Computed values

NbV2C [Cmcm] by WC (remark: doubtful: it includes the strain energy of another functional's geometry) → enthalpy of formation -0.42 eV atom⁻¹
PbSr4SeI2 [P2/m] by MS1 (remark: doubtful: it includes the strain energy of another functional's geometry) → enthalpy of formation -1.44 eV atom⁻¹
Hg3Mg3Se4Te2 [P3m1] by PET-MAD-S 1.6 (machine-learned potential) → enthalpy of formation -0.77 eV atom⁻¹
NbTi2S2Se4 [P3m1] by MACE-MPA-0 (machine-learned potential) (remark: doubtful: it includes the strain energy of another functional's geometry) → enthalpy of formation -1.00 eV atom⁻¹
MgAl2O4 [Cmce] by HSE06 → enthalpy of formation -3.01 eV atom⁻¹ [experiment: MgAl2O4 (spinel, Fd-3m): formation enthalpy -2303.6 kJ/mol (298 K)]
GaInSc2N4 [Ima2] by HSE06 → enthalpy of formation -0.98 eV atom⁻¹
C24H14N2O2Se2 [P21/c] by mBEEF (remark: doubtful: it includes the strain energy of another functional's geometry) → enthalpy of formation -0.07 eV atom⁻¹
Sn3Au3PdIn2 [P3m1] by SevenNet-l3i5 (machine-learned potential) → enthalpy of formation -0.21 eV atom⁻¹
Au2Nb3 [I4/mmm] by r2SCAN+SOC → enthalpy of formation -0.22 eV atom⁻¹
Zr2TaTe6 [C2/m] by HSE06+D3(BJ) (remark: doubtful: it includes the strain energy of another functional's geometry) → enthalpy of formation -0.79 eV atom⁻¹
SrMnAl3 [Pm-3m] by SevenNet-l3i5 (machine-learned potential) → enthalpy of formation -0.10 eV atom⁻¹
TaPb2O4 [I4/mmm] by LDA (remark: doubtful: it includes the strain energy of another functional's geometry) → enthalpy of formation -2.06 eV atom⁻¹
Au3Cu3Pt2 [P2/m], P2/m atomic arrangement with 67% mixed pairs by SevenNet-0 (machine-learned potential) → enthalpy of formation -0.09 eV atom⁻¹
AgCuIn2Se2Te2 [C2] by r²SCAN → enthalpy of formation -0.44 eV atom⁻¹
CrCsP2S7 [C2] by SevenNet-l3i5 (machine-learned potential) → enthalpy of formation -0.60 eV atom⁻¹
ZrLuSi2 [Amm2] by r2SCAN+D3(BJ) → enthalpy of formation -0.94 eV atom⁻¹
AlSc2Si2 [Immm] by HSE06 → enthalpy of formation -0.76 eV atom⁻¹
Cd3Ir2Sc3 [P-62m] by LDA → enthalpy of formation -0.62 eV atom⁻¹
GaNiHf4N2 [P-6m2] by r²SCAN → enthalpy of formation -1.16 eV atom⁻¹
SrP [P63/mmc], initial structure: wurtzite by r²SCAN → enthalpy of formation -0.59 eV atom⁻¹
LaFeO3 [P4/mbm] by r²SCAN → enthalpy of formation -2.70 eV atom⁻¹ [experiment: LaFeO3 (Pnma): formation enthalpy -1351 kJ/mol (compiled experimental thermochemistry)]
CdLiPS4 [I-4] by HSE06 → enthalpy of formation -0.72 eV atom⁻¹
AgCaS2 [P4/mmm] by PBEsol → enthalpy of formation -1.04 eV atom⁻¹
Ga3Al5N4As4 [Cm] by r²SCAN → enthalpy of formation -0.30 eV atom⁻¹
FeTeBr [R3m] by r2SCAN+rVV10 (remark: not the ground state; doubtful: it relaxed to a cell whose proportions differ from the given one's by over 8%) → enthalpy of formation -0.37 eV atom⁻¹
Be4CdSSe4 [R3m] by PBEsol → enthalpy of formation -0.71 eV atom⁻¹
Cu2HPO4 [P1] by PBEsol → enthalpy of formation -1.28 eV atom⁻¹
Co3Sn2Sb [P4/mmm] by HSE06 (remark: doubtful: it includes the strain energy of another functional's geometry) → enthalpy of formation 0.23 eV atom⁻¹
PdGeSe4 [P2/m] by MS1 (remark: doubtful: it includes the strain energy of another functional's geometry) → enthalpy of formation -0.24 eV atom⁻¹
Mn2CrGeS6 [R3] by SOGGA11 (remark: doubtful: it includes the strain energy of another functional's geometry) → enthalpy of formation -0.43 eV atom⁻¹
Cu3In [Pmmn] by r²SCAN → enthalpy of formation -0.01 eV atom⁻¹
AgTi2 [I4/mmm] by RPA@PBEsol (remark: doubtful: it includes the strain energy of another functional's geometry) → enthalpy of formation -0.08 eV atom⁻¹ [experiment: formation enthalpy -6.901 kJ/mol (powder, direct synthesis calorimetry)]